Br1 Cl1 Cs1 Tl1 (P4mm), (1 1 0) face, 6.9 Å film
functional: HSE06@PBE
calculated lowest direct band-gap energy E_dir: 4.459 eV

perovskite KMgF3 (Pm-3m)
functional: PET-MAD-S 1.6 (machine-learned potential)
mean atomic volume: 12.6 Å^3/atom
experiment: volume 12.67 Å³/atom (diffraction)